Zr₃MoHf₂Ta₂C₄N₄ (C2/m) / PET-MAD-S 1.6 (machine-learned potential) / volume 11.8 Å³/atom
MgPb₄S₂Se₃ (R3m) / PET-OMat-S (machine-learned potential) / volume 26.9 Å³/atom
CaScPt₂Al (I-4m2) / GGA-PBEsol / volume 20.0 Å³/atom
AlBN2 (P3m1) / WC / volume 8.3 Å³/atom
In4SbTe3 (I4/mmm) / PET-MAD-S 1.6 (machine-learned potential) / volume 29.6 Å³/atom
CaRhAsF (P4/nmm) / r2SCAN meta-GGA / volume 16.6 Å³/atom
PdPt3Te8 (R-3) / r2SCAN meta-GGA / volume 24.5 Å³/atom
MgTaIr2 (P4/mmm) / GGA-PBEsol / volume 15.4 Å³/atom
Ce2Si7 (Cmmm) / GGA-PBEsol / volume 16.8 Å³/atom
Rb₅H₃Cl₂ (C2/m) / r2SCAN meta-GGA / volume 30.8 Å³/atom
CrMnRuAs (F-43m) / r2SCAN meta-GGA / volume 14.4 Å³/atom
hcp Cu (P6₃/mmc) / GGA-PBEsol / volume 11.4 Å³/atom [observed: Cu (Fm-3m): volume = 11.83 Å³/atom (diffraction)]
AuAgCu₂ (Pmmm) / EAM (force field) / volume 14.7 Å³/atom
FrRuF₆ (R-3m) / GGA-PBEsol / volume 19.4 Å³/atom
RbSn₂Br₅ (I4/mcm) / HSE06 hybrid DFT / volume 34.8 Å³/atom
HgMoNi2 (P4/mmm) / r2SCAN meta-GGA / volume 14.1 Å³/atom
ZnHgPb₈Se₈Te₂ (Amm2) / GFN1-xTB (tight binding) / volume 26.4 Å³/atom
Rb₂KOCl (Cmcm) / r2SCAN+D4 / volume 28.7 Å³/atom
rock-salt AgCl / MACE-MPA-0 (machine-learned potential) / volume 22.3 Å³/atom [observed: volume = 21.33 Å³/atom (diffraction)]
Fe6SiSn2 (P-62m) / WC / volume 13.5 Å³/atom
Al₂BNP₂ (Cm) / GGA-PBEsol / volume 13.8 Å³/atom
SnSi₅N₈ (Pm) / GGA-PBEsol / volume 11.3 Å³/atom
BaSrSi (Pnma) / PET-OMat-S+D3(BJ) (machine-learned potential) / volume 34.7 Å³/atom
RuSn₂ (I4/mcm) / r2SCAN+SOC / volume 19.6 Å³/atom [observed: volume = 19.37 Å³/atom (diffraction)]